DFT results

Within HSE06, LiO2 (lithium superoxide) (Pnnm, No. 58) is found to have a density of states within about 0.2 eV of the Fermi level of 0.121 states/eV per atom.
Cs2CrClBr5 (I4mm) (no spin) was studied in PBEsol, where its lattice constant a equals 7.318 Å, its lattice constant c equals 10.53 Å, its density equals 4.435 g/cm³ and its mean distance to the nearest neighbour equals 2.673 Å.
PtCuGaAl (F-43m, No. 216) was studied in LDA, where its density of states within about 0.2 eV of the Fermi level equals 0.236 states/eV per atom and its mean Fermi velocity equals 10.68 10⁵ m/s.
AuNi2InSb (P3m1) was studied in vdW-DF-cx, where its formation energy equals 0.0 eV per atom.
LaIrAg (Imma, No. 74) (keeping the LaIrCu lattice) was studied in r2SCAN+SOC, where its density of states within about 0.2 eV of the Fermi level equals 0.414 states/eV per atom.
Within PET-OMat-S (machine-learned potential), InMn4NiSe8 (F-43m) is found to have a longitudinal speed of sound in a polycrystal of 3.932 km/s, a transverse speed of sound in a polycrystal of 1.939 km/s and an elastic Debye temperature of 231.8 K.
Within MACE-MPA-0 (machine-learned potential), Sn2Ge3SSe4 (R3m, No. 160) is found to have a volume of 25 Å³ per atom.
Within PBEsol, cubic SrSnO3 (Pm-3m) is found to have an electron effective mass of 0.20 electron masses.
Within r2SCAN, VMnFeGa (P-43m, No. 215) (remark: doubtful: the cell isn't fully relaxed) is found to have a magnetic moment of 1.0 μB per atom. When VMnFeGa (alloy, disordered L2_1-type Heusler, Fe/Mn mixed 50:50, Fm-3m) is measured, the saturation moment per atom is 0.23 μB (5 K, isothermal magnetization).
L12 PdCu3 (Pm-3m, No. 221) (uniaxially strained by -2% along [111]) was studied in PBEsol, where its volume equals 12 Å³ per atom. In experiments on unstrained PdCu3 (Pm-3m), the volume is 12.56 Å³/atom (diffraction).
LaAlSe2 (Cm, No. 8) (external pressure of 6 GPa) was studied in LDA, where its reflectance at 589 nm equals 49.83 %, its refractive index at 589 nm equals 3.336, its extinction coefficient at 589 nm equals 2.792, its refractive index at 193 nm equals 1.905 and its extinction coefficient at 193 nm equals 2.380.
Within vdW-DF-C09, Y3Rh2ZnAu2 (Ama2, No. 40) (under +1.5% shear between [100] and [001]) is found to have a density of states within about 0.4 eV of the Fermi level of 0.594 states/eV per atom.